Simulation summary

formula & space group & case & expt. & functional & remark & result \\
\hline
orthorhombic Nb$_5$Si$_2$ & #65 & - & - & r²SCAN & - & magnetic moment 0.00 μB/atom \\
orthorhombic VRu$_2$O$_4$F$_2$ & #31 & - & - & r2SCAN+U & - & volume 10.9 A^3/atom \\
hexagonal V$_3$La$_3$Ca$_2$O$_{13}$ & #176 & (0001) surface & - & r²SCAN & - & surface energy per unit area 0.74 J m-2 \\
monoclinic MoTa$_2$N$_5$ & #14 & no spin & - & r²SCAN & - & volume 12.6 A^3/atom \\
monoclinic BeCd$_4$O$_5$ & #14 & - & - & r²SCAN & - & volume 11.9 A^3/atom \\
tetragonal TcNbO$_4$ & #109 & - & - & r²SCAN & - & magnetic moment 0.00 μB/atom \\
tetragonal ZnAu$_6$Mn & #123 & - & - & r²SCAN & - & E$_f$ -0.17 eV atom⁻¹ \\
triclinic Al$_3$LaTe$_6$ & #2 & - & - & r2SCAN+rVV10 & - & volume 33.1 A^3/atom \\
monoclinic V$_2$Hf$_2$C$_3$ & #12 & - & - & r²SCAN & - & volume 12.1 A^3/atom \\
rhombohedral AgMgAc$_2$SbAs$_2$ & #160 & - & - & r2SCAN+rVV10 & - & magnetic moment 0.00 μB/atom \\
monoclinic Re$_3$Se$_4$F & #12 & (100) surface & - & r2SCAN+rVV10 & - & surface energy per unit area 0.42 J m-2 \\
trigonal Mo$_4$MnCoNiB$_7$N$_7$SeS$_7$Br$_3$Cl$_3$ & #143 & - & - & r2SCAN+rVV10 & the magnetic order is undecided & maximum atomic magnetic moment μ$_{max}$ 4.48 Bohr magnetons; saturation magnetization 0.00 T; lowest energy among non-FM spin configurations, referenced to FM -2 meV per magnetic atom \\
Fe2RuO6 & Pbcn & - & - & r2SCAN+U & - & volume 10.3 A^3/atom \\
CoGaGe2 & P-3m1 & - & - & r²SCAN & - & E$_f$ -0.04 eV atom⁻¹ \\
hexagonal Ta$_5$CN$_4$ & #187 & - & - & r²SCAN & - & compression modulus 346 GPa \\
orthorhombic PdCu$_3$SbSe$_5$ & #19 & - & - & HSE06+D3 & - & theoretical minimum direct band gap 0.69 eV; calculated density 6.80 g/cm3 \\
orthorhombic VBO$_4$ & #20 & (110) surface & - & r²SCAN & - & ionization potential 8.68 eV \\
NaAlO2 & I-42d & - & - & r2SCAN+rVV10, harmonic & - & r2SCAN-calculated lowest optical vibrational frequency at Γ (minus sign for imaginary modes) 148 1/cm; frequency of the top phonon branch at Γ at the r2SCAN level, ignoring LO-TO splitting 817 1/cm; r2SCAN minimum phonon frequency ω$_{min}$ over cell-doubling modes (< 0 if imaginary) 71 1/cm; r2SCAN imaginary soft-mode frequency (most negative value, 0 if none) 0 1/cm; highest r2SCAN phonon frequency 923 1/cm; phonon DOS centroid (r2SCAN) 408 1/cm \\
C14 Laves phase Fe$_2$Nb & - & - & - & PBEsol+DMFT at 600 K with a fixed double counting, paramagnetic & - & DMFT bandgap E$_g$ in the PM phase 0.0 eV; DMFT mass enhancement 1/Z 1.87; linear specific-heat coefficient γ (DMFT, per f.u.) 19.5 mJ/(mol K²); largest unscreened (instantaneous) local moment along one axis within DMFT 2.00 Bohr magnetons; largest long-time local moment (z component, paramagnetic DMFT) 0.78 Bohr magnetons \\
monoclinic Ag$_6$TiLa & #6 & - & - & r²SCAN & - & E$_f$ -0.12 eV atom⁻¹ \\
BeAlBO4 & No. 62 & - & - & r²SCAN & - & E$_f$ -2.70 eV atom⁻¹ \\
orthorhombic Ga$_3$YO$_6$ & #33 & - & - & r²SCAN & - & calculated density 5.28 g/cm3; energy above the lowest-energy combination of other phases 89 meV atom⁻¹; atomization energy per atom 5.46 eV atom⁻¹ \\
monoclinic NbTe$_2$ & #12 & - & band gap 0 eV (a metal, no gap) & r2SCAN+rVV10 & - & theoretical energy band gap 0.00 eV \\
monoclinic In$_2$B$_3$ & #12 & - & - & r²SCAN & - & calculated density 5.47 g/cm3; atomization energy per atom 4.64 eV atom⁻¹; density of states at the Fermi level 0.15 per eV per atom \\